DFT results

formula, space group, experimental value, theory, remark, heat of formation [eV/atom]
HfZrCSi, #123, -, DFT-LDA, -, -0.44
ordered Cs0.25K0.75I, #221, -, PET-OMAD-S (machine-learned potential), -, -1.58
HfNbC2, #123, -, GGA-PBEsol, -, -0.82
Nb2TaCN2, #156, -, GGA-PBE, -, -0.88
WTaGe2Si2, #99, -, r²SCAN, -, -0.15
ordered Sc0.5In0.5N, #129, -, vdW-DF, doubtful: it includes the strain energy of another functional's geometry, -0.94
antiperovskite Sr3PbO, -, -, GGA-PBEsol, -, -1.53
TiTaNb2, #99, -, AM05, -, 0.04
VTaNbC3, #107, -, GGA-PBEsol, -, -0.57
Ga2AlP2Sb, #119, -, DFT-LDA, -, -0.32
TiCu2Pt, Fm-3m, -, PET-OMAD-S (machine-learned potential), -, -0.37
theta-TaN, #187, TaN (phase not stated): formation enthalpy = -252.3 kJ/mol (298 K), PET-OMat-S (machine-learned potential), -, -1.20
AlB2N2P, #156, -, r²SCAN, -, -0.73
zircon-type LuPO4, -, "formation enthalpy = -1956 kJ/mol, or -3.378 eV/atom (powder, 298.15 K, oxide-melt solution calorimetry)", GGA-PBEsol, -, -3.10
SrAlGe, #187, -, GGA-PBE, -, -0.46
NbP2, #12, -, GGA-PBEsol, -, -0.80
InAuPdSn, #156, -, r²SCAN, -, -0.37
ordered K2Te0.25Se0.75, #221, -, GGA-PBEsol, -, -1.06
SiPt, Pmma, SiPt (Pnma): formation enthalpy = -120 kJ/mol (298.15 K), GGA-PBEsol, -, -0.31
CaSi2, #139, "CaSi2 (R-3m): formation enthalpy = -113 kJ/mol, or -0.392 eV per atom (give or take 0.017, at 298 K, from vapour pressures by Knudsen effusion)", r²SCAN, -, 0.07
TiNbGe, #156, -, PET-MAD-S 1.6 (machine-learned potential), doubtful: it relaxed to a cell whose proportions differ from the given one's by over 8%, -0.11
NiCuSn, #156, -, DFT-LDA, -, 0.34
HgPb3F8, #221, -, GGA-PBEsol, -, -2.13
NbSiC2, #160, -, WC, doubtful: it includes the strain energy of another functional's geometry, 0.10
TiSb2, #140, -, r²SCAN, doubtful: it includes the strain energy of another functional's geometry, -0.41
MoTaC2, #160, -, r²SCAN, -, 0.08
ScCdGe, P63mc, -, r²SCAN, -, -0.37
Ta2NbCN2, #156, -, GGA-PBE, -, -0.85
ZrSiC2, #156, -, GGA-PBEsol, -, 0.00
VMo2B6, #166, -, r²SCAN, doubtful: it includes the strain energy of another functional's geometry, -0.42
chalcopyrite AgGaTe2, -, formation enthalpy = -140.2 kJ/mol, PBE+D3, -, -0.23
TiSiCN, P4/mmm, -, GGA-PBEsol, -, -0.45